DFT results

Compound, Symmetry, System, Functional, Calculated energy gap [eV], experimental value
CoGe2, "Cmce, orthorhombic", "+2% uniaxial strain along [100], other dimensions held", r²SCAN, 0.00, "unstrained CoGe2 (phase not stated): band gap 0 eV (metallic, no gap)"
CoFeSc, "Imma, orthorhombic", -, vdW-DF-C09, 0.00, -
Al2CrTa3C2, "P3m1, trigonal", +2% biaxial strain in the (0001) plane, DFT-LDA, 0.00, -
orthorhombic Bi2Se3, Pnma, +0.75% shear strain between [010] and [001], PBE0-1/3, 2.63, unstrained Bi2Se3 (R-3m): band gap 0.3 eV (298 K)
Cd3SnSSe3, "I4mm, tetragonal", on the lattice of SnGe3SSe3, HSE, 0.00, -
Sn2AgAu8, "C2/m, monoclinic", -0.5% uniaxial strain along [100], GGA-PBEsol, 0.00, -
NbBiBa2O6, "P-1, triclinic", -, HSE, 3.04, "NbBiBa2O6 (double perovskite, R-3): band gap 2.8 eV (film, 300 K, UV-vis-NIR absorption)"
hexagonal-diamond Ge, "P6_3/mmc, hexagonal", +3% biaxial strain in the (11-20) plane, GGA-PBEsol, 0.00, -
fcc Al, -, +1.12% shear strain between [001] and [110], mTASK, 0.00, "unstrained Al (Fm-3m): band gap 0 eV (a metal, no gap)"
GaInMg5Ca, "C2/c, monoclinic", on the lattice of CaMg5AlGa, DFT-LDA, 0.00, -
Ruddlesden-Popper TiSr2O4, -, -, DFT-LDA, 1.96, "band gap 3.52 eV (powder, 295 K, diffuse reflectance)"
SC16 GaAs, Pa-3, -, PBEsol+D3(BJ), 0.00, GaAs (phase not stated): band gap 1.42 eV (crystalline material)
Nb3GeO6, "P6_322, hexagonal", +1.6% biaxial strain in the (0001) plane, MS2, 0.00, -
TlBaO3, "Pm-3m, cubic", -, AM05, 0.00, -
Mn6C2O, "Cmmm, orthorhombic", -, HSE12, 0.00, -
C9H6AuClN3PS3, P-1, at 6 GPa, HISS, 3.81, -
HfTiV2N4, Pmm2, -0.8% uniaxial strain along [001], TPSS, 0.00, -
AgTi2, "I4/mmm, tetragonal", "+1.5% uniaxial strain along [100], other dimensions held", DFT-LDA, 0.00, -
IrSeBr, "Pmmn, orthorhombic", on the lattice of IrSBr, HISS, 1.65, -
Ni2La3Ge2, "Immm, orthorhombic", -, optPBE-vdW, 0.00, -
SnCuSc3Se7, "P6_3, hexagonal", -, HSE, 1.69, -
V2OH2F2, "C2/c, monoclinic", +2.4% shear strain between [010] and [001], optB88-vdW, 0.74, -
Co2B, "I4/mcm, tetragonal", at 7.5 GPa, PBEsol+DMFT, 0.00, "Co2B (I4/mcm) at ambient pressure: band gap 0 eV (a metal, no gap)"
NiPt6Co, "P4/mmm, tetragonal", -, HSE, 0.00, -
CH6BF4N3, "R3m, rhombohedral", -, rVV10, 5.43, optical gap 6.42 eV (UV transmission cut-off edge)
Fe2MnPd, Fm-3m, at 15 GPa, HSE, 0.00, -
Br, Cmce, -, DFT-LDA, 1.06, -
Ti3Ru2Al, P4/mmm, on the lattice of Ti3Cu2Al, HSE, 0.00, -
HfSiO4, "Cmmm, orthorhombic", -, HSE, 3.52, HfSiO4 (amorphous): band gap 6.0 eV
KSe3, C2, -, B1WC, 2.24, -
GeSnTe2, "P4/mmm, tetragonal", -, DFT-LDA, 0.00, -
C7H11NO4, "P2_1, monoclinic", at 2 GPa, HSE06+D3(BJ), 6.29, -